compound  space group  system  theory  remark  result  observed
YGe3  No. 63  +2.4% (010) biaxial strain  HISS  -  lowest ω_opt(Γ) (< 0 if imaginary) -70.17 cm^-1  -
Pb4CdS3Se2  No. 107  -  HISS  -  calculated band gap Eg 0.98 eV  -
CaZnGa6  No. 123  -  PET-OMat-S (machine-learned potential)  without LO-TO splitting  highest Γ-point phonon frequency 194 cm^-1  -
LaAg3In2  No. 65  -  AM05  -  enthalpy of formation -0.31 eV atom⁻¹  -
PbTi4O9  No. 5  -  HSE06  -  enthalpy of formation -2.88 eV atom⁻¹  -
TaAgZn2  No. 99  cell parameters taken from TaCuZn2  HSE12  -  calculated band gap Eg 0.00 eV  -
Zn2Cu  No. 129  cell parameters taken from Ag2Cu  PBEsol  -  lowest ω_opt(Γ) (< 0 if imaginary) 35.97 cm^-1  -
PtAuGa  No. 194  -  rev-vdW-DF2  doubtful: it includes the strain energy of another functional's geometry  enthalpy of formation -0.22 eV atom⁻¹  -
Cs3Br2Cl  No. 63  -  r²SCAN+D4  -  orientationally averaged electronic relative permittivity εr,∞ 2.439; long-wavelength index of refraction (isotropic average) 1.562  -
LiCaAs  No. 129  -  BLYP  -  cell volume per atom 29.5 A^3/atom  -
Sc3MnIn2  P4/mmm  -  r2SCAN  -  magnetization M 0.42 μB/atom  -
silver tetrathiophosphate (Ag3PS4)  No. 31  -  HSE06  -  cell volume per atom 22.0 A^3/atom  volume 21.32 Å³/atom (diffraction)
Ti3PtCo2  No. 123  -  PET-OMat-S (machine-learned potential)  without LO-TO splitting  highest Γ-point phonon frequency 280 cm^-1  -
InAl3Sb3As  No. 156  -  BEEF-vdW  -  cell volume per atom 30.3 A^3/atom  -
Cu2CdSiSe3Te  Cm  -  PET-OMat-S (machine-learned potential)  -  cell volume per atom 24.4 A^3/atom  -
H4SnP2F2  No. 12  -2% (001) biaxial strain  HSE06+D3(BJ)  -  lowest ω_opt(Γ) (< 0 if imaginary) 68.34 cm^-1  -
NbTi2Mo  Fm-3m  -  rSCAN  -  D(E) averaged from about 0.2 eV below to about 0.2 eV above EF 1.803 states/eV per atom; average Fermi velocity 4.018 10⁵ m/s  -
HgSb2Se2Cl2  C2/m  -  r²SCAN+D3(BJ)  -  calculated Eg^dir 1.234 eV  -
Sr2Mg2SiGe  No. 99  [110] axis strained uniaxially by -2.25%  HSE06  without LO-TO splitting  highest Γ-point phonon frequency 303 cm^-1  -
La2MnZnN  No. 123  -  PBEsol  -  enthalpy of formation -0.64 eV atom⁻¹  -
ScLu2AlO6  No. 12  -  SG4  without LO-TO splitting  highest Γ-point phonon frequency 723 cm^-1  -
tellurium dioxide (TeO2)  No. 5  -  BEEF-vdW  doubtful: it relaxed to a cell whose proportions differ from the given one's by over 8%  cell volume per atom 17.3 A^3/atom  TeO2 (P41212): volume 14.70 Å³/atom (diffraction)
NaBeAs  No. 187  -  PBEsol  -  single-crystal elastic constant C13 4.47 GPa; single-crystal elastic constant C33 63.10 GPa; single-crystal elastic constant C44 10.25 GPa; Poisson's ratio from the Hill-averaged bulk and shear moduli 0.242  -
Hg4S3Se  No. 31  -  r2SCAN  without LO-TO splitting  highest Γ-point phonon frequency 272 cm^-1  -
InGeSbS  P3m1  -  r²SCAN+D3(BJ)  -  average electron effective mass 0.16 m₀  -
RbMgAgTe2  No. 119  uniaxial ε_[001] = +1%, ε⊥ = 0  LDA  -  calculated band gap Eg 1.45 eV  -
TaRe3S4Se4  P3m1  -  rVV10  -  theoretical density 8.026 g/cm³; average nearest-neighbor distance ⟨dNN⟩ 2.506 angstrom; unit-cell parameter a 3.393 angstrom; c lattice constant 24.57 angstrom; average nearest-neighbor distance at the 6-coordinate Re site 2.473 angstrom  -
LaAg3AuIn  R3m  -  MACE-MPA-0 (machine-learned potential)  -  enthalpy of formation -0.34 eV atom⁻¹  -
Ga2Al3As5  No. 44  -  r²SCAN+rVV10  doubtful: it includes the strain energy of another functional's geometry  enthalpy of formation -0.54 eV atom⁻¹  -
TaAu  No. 129  SL with (m, n) = (2, 2)  MACE-MPA-0 (machine-learned potential)  -  cell volume per atom 17.6 A^3/atom  -
MgLa2HfO6  No. 148  cell parameters taken from MgLa2GeO6  r2SCAN  doubtful: two programs disagree under PBEsol  static dielectric constant κ 27.7  -
Ga2Si2O7  C2/m  -  SevenNet-0 (machine-learned potential)  -  cell volume per atom 10.8 A^3/atom  -